Simulation summary

TiSnTaS6 in R3 was studied in r2SCAN+D3(BJ), where its lattice constant a equals 6.189 Å, its lattice constant c equals 17.25 Å, its density equals 4.699 g/cm³, its mean distance to the nearest neighbour equals 2.428 Å, its shortest distance from S to its first shell of neighbours equals 2.408 Å and its longest distance from S to its first shell of neighbours equals 2.604 Å.

Within r²SCAN, Mg<sub>4</sub>SSe<sub>2</sub>Te in C222 is found to have a lattice constant a of 5.980 Å, a lattice constant b of 18.05 Å, a lattice constant c of 11.96 Å, a density of 3.203 g/cm³ and a mean distance to the nearest neighbour of 2.539 Å.

Within rev-vdW-DF2, SnO in Cmce is found to have a lattice constant a of 4.600 Å, a lattice constant b of 5.158 Å, a lattice constant c of 12.13 Å, a density of 6.217 g/cm³ and a mean distance to the nearest neighbour of 2.162 Å. When SnO (cubic or tetragonal) is measured, the density is 6.446 g/cm³.

Within GGA-PBEsol, URuGa5 in P4/mmm (+0.8% uniaxial strain along [001]) is found to have a lattice constant a of 4.276 Å, a lattice constant c of 6.726 Å, a density of 9.286 g/cm³, a mean distance to the nearest neighbour of 2.643 Å, a shortest distance from U to its first shell of neighbours of 2.944 Å and a longest distance from U to its first shell of neighbours of 3.363 Å. Measurements on unstrained URuGa5 (HoGa5Co type, P4/mmm) find c = 6.8 Å.

Within r2SCAN+D3(BJ), C<sub>9</sub>H<sub>5</sub>N in P-1 (-1.5% biaxial strain in the (010) plane) is found to have a lattice constant a of 3.704 Å, a lattice constant b of 8.796 Å, a lattice constant c of 10.02 Å, a density of 1.334 g/cm³, a mean distance to the nearest neighbour of 1.148 Å and a shortest distance from H to its first shell of neighbours of 1.081 Å.

Within r²SCAN, Ba3Cu6SiGe2 in C2/m (+1.5% biaxial strain in the (001) plane) is found to have a lattice constant a of 7.419 Å, a lattice constant b of 12.85 Å, a lattice constant c of 6.135 Å, a density of 5.999 g/cm³, a mean distance to the nearest neighbour of 2.637 Å and a shortest distance from Ba to its first shell of neighbours of 3.138 Å.

Within r²SCAN, Zn<sub>6</sub>GeO<sub>8</sub> in Fm-3m (at 6 GPa) is found to have a lattice constant a of 9.177 Å, a density of 5.096 g/cm³, a mean distance to the nearest neighbour of 1.954 Å and a mean distance from the Zn site to its 4 nearest neighbours of 1.941 Å.

Within GGA-PBEsol, VCu<sub>8</sub> in I4/mmm (+4.5% uniaxial strain along [001]) (remark: not the ground state) is found to have a lattice constant a of 7.480 Å, a lattice constant c of 3.789 Å, a density of 8.761 g/cm³, a mean distance to the nearest neighbour of 2.477 Å, a shortest distance from Cu to its first shell of neighbours of 2.462 Å and a longest distance from Cu to its first shell of neighbours of 2.598 Å.

InSc3N4 in R3m (+2.4% biaxial strain in the (0001) plane) was studied in r²SCAN, where its lattice constant a equals 3.565 Å, its lattice constant c equals 33.24 Å, its density equals 4.163 g/cm³, its mean distance to the nearest neighbour equals 2.115 Å, its shortest distance from N to its first shell of neighbours equals 2.091 Å and its longest distance from N to its first shell of neighbours equals 2.185 Å.

Within r²SCAN, PbSb<sub>2</sub>O<sub>6</sub> in P-31m (-1.5% biaxial strain in the (0001) plane) is found to have a lattice constant a of 5.238 Å, a lattice constant c of 5.501 Å, a density of 6.945 g/cm³, a mean distance to the nearest neighbour of 2.051 Å, a shortest distance from Sb to its first shell of neighbours of 1.987 Å and a longest distance from Sb to its first shell of neighbours of 1.987 Å. Experimentally, unstrained PbSb2O6 (P-31m) has a = 5.295, c = 5.372 Å (single crystal, single-crystal X-ray diffraction).

LuAlH<sub>4</sub>F<sub>2</sub> in I4/mmm was studied in HSE, where its lattice constant a equals 5.304 Å, its lattice constant c equals 7.938 Å, its density equals 3.629 g/cm³ and its mean distance to the nearest neighbour equals 1.779 Å.

Within r²SCAN, MnPd<sub>4</sub> in P-1 (+0.5% uniaxial strain along [010]) is found to have a lattice constant a of 3.932 Å, a lattice constant b of 4.800 Å, a lattice constant c of 4.774 Å, a density of 10.66 g/cm³, a mean distance to the nearest neighbour of 2.752 Å and a shortest distance from Pd to its first shell of neighbours of 2.752 Å.

Y<sub>3</sub>O<sub>2</sub> in R-3m was studied in r²SCAN, where its lattice constant a equals 3.496 Å, its lattice constant c equals 25.48 Å, its density equals 5.518 g/cm³ and its mean distance to the nearest neighbour equals 2.441 Å.

Within r²SCAN, HfZr<sub>2</sub>N in Immm (-0.75% biaxial strain in the (001) plane) is found to have a lattice constant a of 3.328 Å, a lattice constant b of 4.337 Å, a lattice constant c of 9.923 Å, a density of 8.696 g/cm³, a mean distance to the nearest neighbour of 2.218 Å and a shortest distance from Zr to its first shell of neighbours of 2.267 Å.

Within r²SCAN, Sc<sub>4</sub>P<sub>3</sub>S in Cmmm (-0.8% biaxial strain in the (100) plane) is found to have a lattice constant a of 7.525 Å, a lattice constant b of 10.50 Å, a lattice constant c of 3.710 Å, a density of 3.455 g/cm³, a mean distance to the nearest neighbour of 2.617 Å and a shortest distance from Sc to its first shell of neighbours of 2.605 Å.

Within r²SCAN, o-HfO<sub>2</sub> in Pca2<sub>1</sub> is found to have a lattice constant a of 5.222 Å, a lattice constant b of 5.008 Å, a lattice constant c of 5.037 Å, a density of 10.61 g/cm³ and a mean distance to the nearest neighbour of 2.053 Å. Experimentally, HfO2 (phase not stated) has a density of 10.108 g/cm³ (X-ray diffraction).

Within r²SCAN, MgHg3Se3Te in P3m1 (+3% biaxial strain in the (11-20) plane) is found to have a lattice constant a of 4.479 Å, a lattice constant c of 14.80 Å, a density of 6.603 g/cm³, a mean distance to the nearest neighbour of 2.694 Å, a shortest distance from Te to its first shell of neighbours of 2.811 Å and a longest distance from Te to its first shell of neighbours of 2.880 Å.

Within r²SCAN, RuNiAg<sub>2</sub>Al<sub>6</sub> in Amm2 is found to have a lattice constant a of 4.492 Å, a lattice constant b of 4.479 Å, a lattice constant c of 14.45 Å, a density of 6.137 g/cm³ and a mean distance to the nearest neighbour of 2.573 Å.

Cd<sub>2</sub>SnSe<sub>3</sub>S in P1 was studied in HSE, where its lattice constant a equals 5.802 Å, its lattice constant b equals 5.826 Å, its lattice constant c equals 7.166 Å, its density equals 5.097 g/cm³ and its mean distance to the nearest neighbour equals 2.512 Å.

CdCuZn<sub>2</sub>O<sub>4</sub> in P2/m (at 8 GPa) was studied in r²SCAN, where its lattice constant a equals 5.289 Å, its lattice constant b equals 3.058 Å, its lattice constant c equals 5.305 Å, its density equals 7.520 g/cm³, its mean distance to the nearest neighbour equals 2.038 Å and its shortest distance from O to its first shell of neighbours equals 1.951 Å.

Within r²SCAN, MgScAu4Zn2 in R-3m (R-3m order with 100% unlike pairs) is found to have a lattice constant a of 4.574 Å, a lattice constant c of 22.49 Å, a density of 12.07 g/cm³ and a mean distance to the nearest neighbour of 2.774 Å.

Within r2SCAN+D3(BJ), Al3B3N5P in Cm is found to have a lattice constant a of 14.13 Å, a lattice constant b of 2.884 Å, a lattice constant c of 8.289 Å, a density of 2.442 g/cm³, a mean distance to the nearest neighbour of 1.601 Å and a β of the conventional cell of 120.4 °.

Within r²SCAN, Nb<sub>12</sub>InAl<sub>3</sub> in Pmmm (+0.75% uniaxial strain along [010]) is found to have a lattice constant a of 5.192 Å, a lattice constant b of 5.275 Å, a lattice constant c of 10.37 Å, a density of 7.663 g/cm³, a mean distance to the nearest neighbour of 2.614 Å and a shortest distance from Nb to its first shell of neighbours of 2.489 Å.

Within HSE, La<sub>2</sub>STeH<sub>2</sub> in P-3m1 is found to have a lattice constant a of 4.133 Å, a lattice constant c of 8.174 Å, a density of 6.035 g/cm³, a mean distance to the nearest neighbour of 2.635 Å, a shortest distance from S to its first shell of neighbours of 3.021 Å and a longest distance from S to its first shell of neighbours of 3.047 Å.